DFT results

| Crystal | Space group | Case | observed | Theory | Remark | Result |
|---|---|---|---|---|---|---|
| tetragonal SrAl2NbO6 | I-42m | - | - | AM05 | - | theoretical band gap 0.00 eV |
| delafossite AgAlO2 | R-3m | -2.4% uniaxial strain along [0001] | unstrained AgAlO2 (P63/mmc): volume 11.09 Å³/atom (diffraction) | PET-OMat-S (machine-learned potential) | - | volume 11.2 Å³/atom |
| GaAl2 | P-3m1 | -2.4% biaxial strain in the (0001) plane | - | PBEsol | doubtful: the k-mesh, or the interpolation on it, may be too coarse | mean in-plane stress, positive in tension -2.344 GPa |
| rhombohedral ordered Ge1.5Si1.5N4 | R3 | - | - | PBEsol | doubtful | formation energy -0.65 eV/atom |
| tetragonal NaZn2Al2 | I4/mmm | +2.4% shear strain between [001] and [110] | - | PET-OMAD-S (machine-learned potential) | - | energy relative to the unstrained cell 0.936 meV/atom; shear stress 0.658 GPa |
| 2H-WSSe | - | - | WSSe (P3m1): optical gap 1.89 eV (film, 1 layer, 4 K, reflectance contrast and photoluminescence) | rev-vdW-DF2 | - | theoretical band gap 0.91 eV |
| monoclinic ordered Ta0.5Nb0.5SbO5 | Pm | +1.5% biaxial strain in the (100) plane | - | PBEsol | - | lattice constant a 3.827 Å; lattice constant b 3.885 Å; lattice constant c 13.23 Å; density 5.720 g/cm³; mean distance to the nearest neighbour 1.936 Å; shortest distance from O to its first shell of neighbours 1.862 Å |
| orthorhombic CoNi2B3 | Amm2 | +2% biaxial strain in the (001) plane | - | SevenNet-l3i5 (machine-learned potential) | - | energy relative to the unstrained cell 5.792 meV/atom; mean in-plane stress, positive in tension 5.749 GPa |